{"formula": "Ga₂AlN₃", "sg": "P3m1", "case": "-2.4% uniaxial strain along [11-20]", "xc": "DFT (LDA)", "cell volume per atom [A^3/atom]": 10.6}
{"formula": "Cu", "sg": "Fm-3m", "case": "+2% uniaxial strain along [111]", "xc": "PW91", "cell volume per atom [A^3/atom]": 11.9, "lab value": "unstrained Cu (Fm-3m): volume 11.49 Å³/atom (180 K, diffraction)"}
{"formula": "MgFeTe₂", "sg": "P3m1", "xc": "DFT-PBEsol", "largest local spin magnetic moment μ_spin [μ_B]": 3.162}
{"formula": "TiFe", "sg": "Pm-3m", "case": "+3.6% biaxial strain in the (001) plane", "xc": "EAM (force field)", "cell volume per atom [A^3/atom]": 14.5, "lab value": "unstrained TiFe (Pm-3m): volume 13.18 Å³/atom (diffraction)"}
{"formula": "delta-Al₃Ni₂", "case": "+0.8% uniaxial strain along [0001]", "xc": "DFT-PBE", "DOS within ~0.2 eV of EF [states/eV per atom]": 0.269, "elastic strain energy [meV per atom]": 0.750, "uniaxial stress (tension positive) [GPa]": 2.118}
{"formula": "NaCl-type YSb", "xc": "DFT-PBEsol", "DOS within ~0.2 eV of EF [states/eV per atom]": 0.149, "Voigt–Reuss–Hill shear modulus [GPa]": 37.72, "Hill-averaged Young's modulus [GPa]": 94.94, "C11 [GPa]": 162.7, "C12 [GPa]": 16.90, "C44 [GPa]": 23.47}
{"formula": "PtRu₂GaAl₂", "sg": "Cmmm", "xc": "DFT-PBE", "calculated bandgap [eV]": 0.00}
{"formula": "AuZn3", "sg": "Pm-3m", "xc": "MACE-MPA-0 (machine-learned potential)", "K0 [GPa]": 92}
{"formula": "In₂PSb", "sg": "P3m1", "case": "+1% biaxial strain in the (0001) plane", "xc": "MACE-MPA-0 (machine-learned potential)", "elastic strain energy [meV per atom]": 1.876, "average in-plane normal stress (+ tensile, − compressive) [GPa]": 0.954}
{"formula": "SnGe₅", "sg": "P3m1", "xc": "GFN1-xTB (tight binding)", "cell volume per atom [A^3/atom]": 25.6}
{"formula": "VZrN₂Cl", "sg": "F222", "xc": "DFT-PBEsol", "remark": "doubtful", "DOS within ~0.4 eV of EF [states/eV per atom]": 0.481}
{"formula": "PtMn", "sg": "P4/mmm", "case": "+1% biaxial strain in the (110) plane, other dimensions held", "xc": "DFT-r2SCAN", "remark": "not the ground state", "total magnetic moment per atom [Bohr magnetons per atom]": 2.22}
{"formula": "Heusler MgNi₂In", "sg": "Fm-3m", "case": "+0.75% biaxial strain in the (001) plane", "xc": "DFT-PBE", "D(EF) [states/eV per atom]": 0.601, "average vF [10⁵ m/s]": 5.844, "elastic strain energy [meV per atom]": 0.291, "average in-plane normal stress (+ tensile, − compressive) [GPa]": 0.532}
{"formula": "In3GaSe2S2", "sg": "P3m1", "case": "-2.4% biaxial strain in the (0001) plane", "xc": "PBE+D3(BJ)", "cell volume per atom [A^3/atom]": 25.6}
{"formula": "α-TiPd", "xc": "optB88-vdW", "cell volume per atom [A^3/atom]": 15.7, "lab value": "TiPd (Pm-3m): volume 16.08 Å³/atom (diffraction)"}
{"formula": "wurtzite AlP", "sg": "P6₃mc", "xc": "HSE03", "calculated bandgap [eV]": 2.50, "lab value": "AlP (F-43m): band gap 2.45 eV (300 K, indirect)"}
{"formula": "TiCo", "sg": "Pm-3m", "xc": "DFT-PBE", "remark": "not the ground state", "DOS within ~0.2 eV of EF [states/eV per atom]": 0.936, "average vF [10⁵ m/s]": 3.309, "largest local spin magnetic moment μ_spin [μ_B]": 0.875}
{"formula": "Ba₂BiSbO₆", "sg": "R-3", "xc": "HSE06@PBE", "calculated min. direct gap [eV]": 4.095}
{"formula": "TaZn₃", "sg": "Pm-3m", "xc": "DFT-PBEsol", "lowest q = 0 optical phonon frequency ν_opt (minus sign if imaginary) [1/cm]": 135.7}
{"formula": "3C-GeC", "xc": "PET-OMAD-S (machine-learned potential)", "cell volume per atom [A^3/atom]": 11.9}
{"formula": "smithsonite (ZnCO3)", "sg": "R-3c", "xc": "DFT-r2SCAN", "hole conductivity effective mass (directional harmonic mean) [mₑ]": 1.661}
{"formula": "Mn₂TaSi₂", "sg": "Pbcm", "xc": "DFT-PBE", "cell volume per atom [A^3/atom]": 12.9}
{"formula": "PdNi₉Al₂", "sg": "P4/mmm", "case": "-3% biaxial strain in the (001) plane", "xc": "rSCAN", "DOS within ~0.4 eV of EF [states/eV per atom]": 0.926, "spin polarization around the Fermi energy [%]": -54.68, "largest local spin magnetic moment μ_spin [μ_B]": 0.644}
{"formula": "Hf₄ZrN₅", "sg": "I4/mmm", "xc": "DFT-PBEsol", "a-axis lattice constant [Å]": 3.182, "c lattice constant [Å]": 22.56, "calculated density [g/cm³]": 12.73, "mean distance to the closest neighbouring atom [Å]": 2.242}